DFT results

- trigonal CrHfN<sub>3</sub>Zr [P3m1], uniaxial [1-100] strain of +0.75%: HSE06 net spin moment 0.00 μ_B/atom
- Li2AgAl [Fm-3m]: LDA formation energy from the elements -0.19 eV per atom
- Na2PbClF6 [Fm-3m]: PBEsol electronic DOS in a window of about ±0.2 eV centered on the Fermi energy 0.770 states/eV per atom
- LuNbS4 [I-4m2]: MACE-MPA-0 (machine-learned potential) formation energy from the elements -1.18 eV per atom
- cubic aluminum nitride [Fm-3m]: LDA volume 8.1 Å³ per atom; vs experiment: AlN (P63mc): volume 10.43 Å³/atom (diffraction)
- monoclinic N<sub>4</sub>O<sub>6</sub>Ti<sub>5</sub>Zr [Cm], +1% (001) biaxial strain: PBE d<sub>max</sub> from Zr to its first coordination shell 2.260 Å, ε<sub>⊥</sub> (normal to the (001) plane) -0.614 %
- rhombohedral CPbSiTe [R3m], under 2 GPa pressure: r2SCAN+rVV10 (V − V<sub>0</sub>)/V<sub>0</sub> -6.658 %
- trigonal CGePbSn [P3m1]: PBE formation energy from the elements 0.73 eV per atom
- Mo2SiN [P4/mmm]: PET-OMat-S (machine-learned potential) formation energy from the elements 0.44 eV per atom
- monoclinic TaW<sub>7</sub> [C2/m], -0.75% (001) biaxial strain: PBEsol d<sub>max</sub> from W to its first coordination shell 2.762 Å, ε<sub>⊥</sub> (normal to the (001) plane) 0.673 %
- monoclinic CuNi [C2/m], uniaxial [010] strain of +1.2%: LDA average band velocity magnitude at E<sub>F</sub> 2.369 10⁵ m/s, strain-induced change in total energy 0.898 meV/atom, axial stress under uniaxial loading (tensile positive) 2.434 GPa
- YTaAg2Cu8 [R3m], +1% biaxial strain in the (0001) plane: PBE electronic DOS in a window of about ±0.4 eV centered on the Fermi energy 0.459 states/eV per atom, strain-induced change in total energy 2.032 meV/atom, ⟨σ<sub>∥</sub>⟩ (tension positive) 2.287 GPa
- monoclinic AlNbSb₂Cl₂ [P2/m]: PBE+D3(BJ) average Sb-site bond length (3 nearest neighbors) 2.826 Å
- cubic AlNi<sub>2</sub>Ru [Fm-3m]: PET-OMat-S (machine-learned potential) volume 12.4 Å³ per atom
- hexagonal Ru<sub>3</sub>SiSnY [P-6m2], +2.4% (0001) biaxial strain: PET-OMat-S (machine-learned potential) strain-induced change in total energy 12.59 meV/atom, ⟨σ<sub>∥</sub>⟩ (tension positive) 4.413 GPa
- Fe9NiPd2 [P4/mmm]: PBEsol D<sub>calc</sub> 8.876 g/cm3, average distance from each atom to its closest neighbor 2.493 Å, a-axis lattice constant 3.946 Å, lattice parameter c 9.300 Å, average Ni-site bond length (12 nearest neighbors) 2.563 Å
- monoclinic MoN<sub>4</sub>Nb<sub>2</sub>Zr [Cm], +2% (100) biaxial strain: r2SCAN electronic DOS in a window of about ±0.2 eV centered on the Fermi energy 0.244 states/eV per atom, strain-induced change in total energy 12.98 meV/atom, ⟨σ<sub>∥</sub>⟩ (tension positive) 9.486 GPa
- cubic Cd<sub>3</sub>HgTe<sub>4</sub> [P-43m], +2% (001) biaxial strain: LDA volume 33.6 Å³ per atom
- monoclinic Al<sub>2</sub>InN<sub>6</sub>Sc<sub>3</sub> [Cm], under biaxial strain of +1.5% in the (001) plane, other dimensions fixed: PBEsol (remark: without LO-TO splitting) maximum zone-center phonon frequency (no LO-TO splitting) 677 cm-1
- cubic platinum silicide [Pm-3m], under 1.5 GPa pressure: PBE (remark: without LO-TO splitting) maximum zone-center phonon frequency (no LO-TO splitting) 101 cm-1
- tetragonal CuN<sub>2</sub>Sb [I-42d]: PET-MAD-S 1.6 (machine-learned potential) volume 13.2 Å³ per atom
- orthorhombic AsPTa<sub>2</sub> [Imm2], uniaxial [010] strain of +4.5%, laterally clamped: PBE (remark: doubtful: the average over energy may be far from the value at the Fermi level itself, and can even change the other way) electronic DOS in a window of about ±0.2 eV centered on the Fermi energy 0.148 states/eV per atom
- hexagonal gallium bismuthide [P6<sub>3</sub>/mmc]: PBE electronic DOS in a window of about ±0.2 eV centered on the Fermi energy 0.601 states/eV per atom
- elpasolite CLLC: LDA calculated direct band gap 4.820 eV
- AgZr2 [Cmmm]: WC calculated electronic band gap 0.00 eV
- beta-AlGaO<sub>3</sub>: PBEsol calculated electronic band gap 3.32 eV; vs experiment: AlGaO3 (alloy, R-3c): band gap 6.45 eV (film, XPS energy-loss onset)
- calcite-type iron borate [R-3c]: PBE formation energy from the elements -1.79 eV per atom
- wurtzite GaN [P63mc], +1.2% biaxial strain in the (0001) plane: HSE06@PBE calculated electronic band gap 2.77 eV; vs experiment: unstrained GaN (wurtzite, P63mc): band gap 3.5 eV (300 K)
- rhombohedral Cl<sub>4</sub>CsK<sub>3</sub> [R-3m], uniaxial [11-20] strain of -2.4%, laterally clamped: SevenNet-l3i5+D3(BJ) (machine-learned potential) strain-induced change in total energy 1.716 meV/atom, axial stress under uniaxial loading (tensile positive) -0.709 GPa
- rhombohedral La<sub>3</sub>Ni<sub>2</sub> [R-3]: SCAN electronic DOS in a window of about ±0.4 eV centered on the Fermi energy 0.983 states/eV per atom
- 24R-zinc sulfide [R3m], uniaxial [0001] strain of +2%: LDA calculated electronic band gap 1.84 eV; vs experiment: unstrained ZnS (sphalerite, F-43m): band gap 3.6 eV
- monoclinic BaNb<sub>2</sub>O<sub>6</sub>Ta [Cm]: LDA electronic DOS in a window of about ±0.2 eV centered on the Fermi energy 0.322 states/eV per atom